DFT results

Crystal & Symmetry & Case & Method & Remark & Result & experimental value \\
\hline
Fe$_2$MoB$_4$ & #71 & - & PBEsol & - & E$_{form}$ -0.5 eV atom⁻¹ & - \\
HfCo & - & thin (110)-oriented layer, ~9 Å thick, outermost Hf replaced by Sn & PBE & - & work function φ 4.5 eV & - \\
RuTiSi & #62 & (001)-oriented surface, 7.2 Å thick film & PBE & - & average distance from each atom to its closest neighbor 2.431 angstrom; z$_{max}$ − z$_{min}$ of the slab's atomic positions 5.698 angstrom; min. internuclear distance 2.337 angstrom & - \\
MoWO$_6$ & #6 & ultrathin sheet, 2-layer & r2SCAN & - & calculated lowest direct bandgap 1.995 eV & - \\
Ru$_5$NbTi$_4$ & #83 & - & PBEsol & - & cell length a 6.852 angstrom; unit-cell parameter c 3.068 angstrom & - \\
Ta$_2$BaLi$_2$O$_7$ & #139 & neutral tantalum vacancy ($\mathrm{V_{Ta}}$), 24-atom simulation cell, with respect to the elemental phases & rSCAN & doubtful: it includes the strain energy of another functional's geometry & defect formation energy 18.8 eV & - \\
lithium tetrathiophosphate & #121 & (100)-oriented surface, 13.9 Å thick film & r²SCAN+rVV10 & - & ionization potential (IP) 6.0 eV & - \\
AgLi$_3$Cl$_3$Br & #107 & - & PBE & - & bulk modulus B 26 GPa & - \\
AgZr$_3$ & #123 & zinc replacing silver ($\mathrm{Zn_{Ag}}$), biaxial ε$_∥$ = -1% on (001), doping level 1/8 & PBEsol & - & energy of substitution -0.7 eV & - \\
BiNa$_2$SbSe$_4$ & #74 & - & PBE & - & density ρ 5.350 g cm⁻³; average distance from each atom to its closest neighbor 2.959 angstrom; cell length a 8.432 angstrom; cell length b 8.511 angstrom; unit-cell parameter c 11.98 angstrom; mean Bi–neighbor distance (6 nearest neighbors) 2.970 angstrom & - \\
cadmium orthosilicate & #55 & (010)-oriented surface, 14.6 Å thick film & HSE06+D4 & - & calculated lowest direct bandgap 1.916 eV & - \\
Bi$_3$Sb$_3$SeTe$_8$ & #1 & - & LDA & - & calculated gap between the highest occupied and lowest unoccupied levels 0.097 eV & - \\
TiSi2-type titanium digermanide & - & - & LDA & - & electronic DOS in a window of about ±0.4 eV centered on the Fermi energy 0.364 states/eV per atom & - \\
W4MoN5 & P-6m2 & neutral N vacancy (site 3 of 3), 40-atom cell, from the pure elements & TPSS & doubtful: it includes the strain energy of another functional's geometry & defect formation energy 0.1 eV & - \\
NbTaTiC$_3$ & #107 & - & LDA & - & electronic DOS in a window of about ±0.2 eV centered on the Fermi energy 0.336 states/eV per atom & - \\
rocksalt scandium(III) nitride & #225 & - & LDA & - & mean atomic volume 11 Å³/atom & volume 10.94 Å³/atom (diffraction) \\
Mo2Se3Te & P3m1 & neutral Se vacancy (site 3 of 3), 24-atom cell & PBE0 & - & calculated largest E$_g$ near the Fermi energy 1.180 eV; calculated gap between the highest occupied and lowest unoccupied levels 1.180 eV & Mo2Se3Te (alloy, P63/mmc): optical gap 1.42 eV (1 layer, photoluminescence peak) \\
MoTiS$_4$ & #187 & neutral molybdenum-on-titanium antisite ($\mathrm{Mo_{Ti}}$), 24 atoms per supercell & optB88-vdW & - & electronic DOS in a window of about ±0.4 eV centered on the Fermi energy 0.342 states/eV per atom & - \\
CuAl2-type Ta2Ni & I4/mcm & (101) surface, 5.8 Å film & PBE & - & calculated E$_{gap}$ 0.0 eV & bulk Ta2Ni (C16, I4/mcm): band gap 0 eV (a metal, no gap) \\
Sn$_2$GeSi & #12 & - & MACE-MPA-0 (machine-learned potential) & - & E$_{form}$ 0.1 eV atom⁻¹ & - \\
AlGaInSb$_3$ & #44 & (100)-oriented surface, 4.4 Å thick film & PET-OMAD-S (machine-learned potential) & - & γ$_{surf}$ 0.5 J/m^2 & - \\
VHfS$_4$ & #10 & ultrathin sheet, 2-layer & PBE+D3(BJ) & - & work function φ 5.9 eV & - \\
YPrH$_6$ & #123 & - & MACE-MPA-0 (machine-learned potential) & - & mean atomic volume 10 Å³/atom & - \\
aluminum(III) oxide & #160 & (11-20)-oriented surface, 4.5 Å thick film & HSE06@PBE & - & ionization potential (IP) 7.8 eV & - \\